Simulation summary

Sc4AsSe4 in I4/m, (001) surface, 5.4 Å film
functional: BEEF-vdW
remark: doubtful: it includes the strain energy of another functional's geometry
surface energy per unit area: 0.39 J/m^2

VLiSi<sub>2</sub>O<sub>6</sub> clinopyroxene in C2/c, no. 15, (001)-oriented surface, d<sub>slab</sub> = 4.9 Å
functional: r2SCAN meta-GGA
net magnetization: 0.20 Bohr magnetons per atom

Ge<sub>2</sub>ZrF<sub>8</sub> in C2/m, no. 12
functional: HSE06 hybrid DFT
calculated band gap: 5.64 eV

ordered CaAgAl<sub>0.5</sub>Ga<sub>2.5</sub> in Amm2, no. 38
functional: PET-MAD-S 1.6 (machine-learned potential)
transverse sound velocity v<sub>t</sub> of the polycrystalline aggregate: 2.104 km/s
θ<sub>D</sub> from the mean sound velocity: 257.3 K

TiBaS<sub>4</sub> in C2/c, no. 15, (001)-oriented surface, d<sub>slab</sub> = 5.6 Å
functional: DFT (PBEsol)
surface energy per unit area: 0.25 J/m^2

hexagonal GaInO<sub>3</sub> in P6<sub>3</sub>/mmc, no. 194, gallium-site copper, 1 in every 6 substituted
functional: r2SCAN meta-GGA
remark: doubtful: two programs disagree under PBEsol
substitution energy E<sub>sub</sub>: 4.35 eV

RhV<sub>6</sub>Si in Pm-3, no. 200, silicon-site tin, 1 in every 4 substituted
functional: optB86b-vdW
density of states N(E) averaged over approximately E<sub>F</sub> ± 0.4 eV: 1.150 states/eV per atom

Cs2Tl3I4Br in C2/m
functional: PET-MAD-S 1.6+D3(BJ) (machine-learned potential)
transverse sound velocity v<sub>t</sub> of the polycrystalline aggregate: 0.991 km/s
θ<sub>D</sub> from the mean sound velocity: 92.03 K

CaMgScIn in F-43m
functional: r²SCAN+SOC
density of states N(E) averaged over approximately E<sub>F</sub> ± 0.4 eV: 0.613 states/eV per atom

Ga<sub>2</sub>ZnRuSc<sub>4</sub> in R-3m, no. 166, (10-10)-oriented surface, d<sub>slab</sub> = 5.3 Å
functional: BEEF-vdW
work function Φ: 3.66 eV

B2 AlGd in Pm-3m, no. 221
functional: HSE06 hybrid DFT
calculated band gap: 0.00 eV

Rh<sub>3</sub>Mn<sub>2</sub>Ge in P-3m1, no. 164, (11-20)-oriented surface, d<sub>slab</sub> = 6.4 Å
functional: HSE06 hybrid DFT
density of states N(E) averaged over approximately E<sub>F</sub> ± 0.2 eV: 0.233 states/eV per atom
spin polarisation near the Fermi level: 11.86 %
maximum atom-resolved spin moment: 4.400 μ_B

Al<sub>2</sub>MgGeN<sub>4</sub> in Pm, no. 6, nitrogen-site oxygen (next to 1 Al, 1 Ge and 2 Mg), 1 in every 16 substituted
functional: DFT-LDA
remark: doubtful: it includes the strain energy of another functional's geometry
substitution energy E<sub>sub</sub>: -1.08 eV

NiCo<sub>2</sub>Mo in I-4m2, no. 119
functional: PET-OMat-S (machine-learned potential)
elastic constant C<sub>44</sub>: 145.9 GPa
Poisson's ratio (Hill): 0.291
longitudinal wave velocity of the polycrystalline aggregate: 6.087 km/s
transverse sound velocity v<sub>t</sub> of the polycrystalline aggregate: 3.304 km/s
θ<sub>D</sub> from the mean sound velocity: 483.8 K

ordered PbS<sub>0.4</sub>Se<sub>0.2</sub>Te<sub>0.4</sub> in C2/m, no. 12, (010)-oriented surface, d<sub>slab</sub> = 4.4 Å
functional: HSE06 hybrid DFT
surface energy per unit area: 0.16 J/m^2

CsMg2Cd2As3 in Pmmm, Hg substituting for Cd, 1 in 8
functional: PBEsol+D3(BJ)
calculated largest spacing between adjacent energy levels near the Fermi level: 0.579 eV
calculated energy gap between occupied and unoccupied states: 0.579 eV

Pt<sub>7</sub>MgCa<sub>2</sub>P<sub>3</sub> in I-4m2, no. 119, neutral platinum vacancy (site 2 of 4), cell size N<sub>atoms</sub> = 26
functional: r2SCAN meta-GGA
average outward relaxation of the first-neighbor shell around the defect: 0.029 Å
largest host-atom relaxation distance: 0.048 Å

CaSn2O4 in Imma, Na substituting for Ca, 12.5% Na
functional: r2SCAN meta-GGA
a: 6.256 Å
b-axis length: 7.486 Å
c lattice constant: 9.107 Å
mean distance between the dopant and its 6 nearest neighbours: 2.528 Å
relative variation of the volume per atom: -1.065 %

ordered Hf<sub>0.75</sub>Ti<sub>0.25</sub>Se<sub>1.25</sub>Te<sub>0.75</sub> in P3m1, no. 156, selenium-site antimony (site 5 of 5), dopant: Sb, 5%
functional: rVV10
density of states N(E) averaged over approximately E<sub>F</sub> ± 0.4 eV: 0.330 states/eV per atom

GaAg<sub>6</sub>Au<sub>5</sub> in C2/m, no. 12, neutral antisite silver on the gold sublattice (next to 6 Ag, 4 Au and 2 Ga), pure-element reservoirs, 36-atom supercell
functional: r2SCAN meta-GGA
defect formation energy: 0.03 eV

MgBa<sub>5</sub> in P4/mmm, no. 123, (110)-oriented surface, d<sub>slab</sub> = 12.3 Å
functional: r2SCAN meta-GGA
density of states N(E) averaged over approximately E<sub>F</sub> ± 0.2 eV: 1.508 states/eV per atom

CeRu2Ge2 in I4/mmm, #139
functional: AM05
density of states N(E) averaged over approximately E<sub>F</sub> ± 0.4 eV: 1.753 states/eV per atom
spin polarisation near the Fermi level: 34.72 %
maximum atom-resolved spin moment: 0.445 μ_B
experiment: ordered moment 1.96 μB (for Ce)

BaH<sub>4</sub>O<sub>2</sub>Br<sub>2</sub> in C2/c, no. 15, neutral hydrogen vacancy (site 1 of 2), cell size N<sub>atoms</sub> = 36
functional: HSE06 hybrid DFT
average outward relaxation of the first-neighbor shell around the defect: 0.757 Å
largest host-atom relaxation distance: 0.779 Å

Al<sub>3</sub>ZnMg<sub>3</sub> in P6<sub>3</sub>/m, no. 176, (10-11)-oriented surface, d<sub>slab</sub> = 7.7 Å
functional: r2SCAN meta-GGA
average nearest-neighbor distance: 2.755 Å
z<sub>max</sub> − z<sub>min</sub> of the slab's atomic positions: 6.988 Å
shortest interatomic distance: 2.659 Å

Co<sub>3</sub>Ru<sub>2</sub>, slab model of the (100) surface, roughly 11 Å in thickness, corresponding to a {211} face of the cubic parent
functional: r2SCAN meta-GGA
net magnetization: 1.40 Bohr magnetons per atom

ZnCd<sub>2</sub>Se<sub>3</sub> in Imm2, no. 44, selenium-site arsenic (next to 2 Cd and 2 Zn), 1 in every 15 substituted
functional: HSE06 hybrid DFT
calculated largest spacing between adjacent energy levels near the Fermi level: 1.450 eV
calculated energy gap between occupied and unoccupied states: 0.000 eV
experiment: undoped ZnCd2Se3 (alloy, P63mc): band gap 1.99 eV (295 K, photoluminescence)

SnGeSe2 in Pmn21
functional: SCAN
calculated largest spacing between adjacent energy levels near the Fermi level: 0.715 eV
calculated energy gap between occupied and unoccupied states: 0.715 eV

Zn3S2Te in P3m1
functional: PET-OMat-S (machine-learned potential)
bulk modulus B<sub>0</sub>: 56 GPa

Sn<sub>3</sub>TiSc<sub>2</sub>Na<sub>2</sub>O<sub>12</sub> in R3, no. 146
functional: MACE-MPA-0 (machine-learned potential)
θ<sub>D</sub> from the mean sound velocity: 542.5 K

Mo<sub>10</sub>Ta in C2/m, no. 12, (100)-oriented surface, d<sub>slab</sub> = 16.8 Å
functional: HSE06 hybrid DFT
remark: doubtful: the cell may not be fully relaxed
work function Φ: 3.61 eV

RuGdSr<sub>2</sub>O<sub>6</sub> in P2<sub>1</sub>/c, no. 14, neutral antisite gadolinium on the ruthenium sublattice, cell size N<sub>atoms</sub> = 40
functional: SCAN+rVV10
remark: not the ground state
total spin magnetic moment of the cell: 42 μ_B
maximum atom-resolved spin moment: 6.828 μ_B

vysotskite (PdS) in P42/m
functional: r2SCAN meta-GGA
calculated band gap: 0.15 eV
experiment: band gap 1.6 eV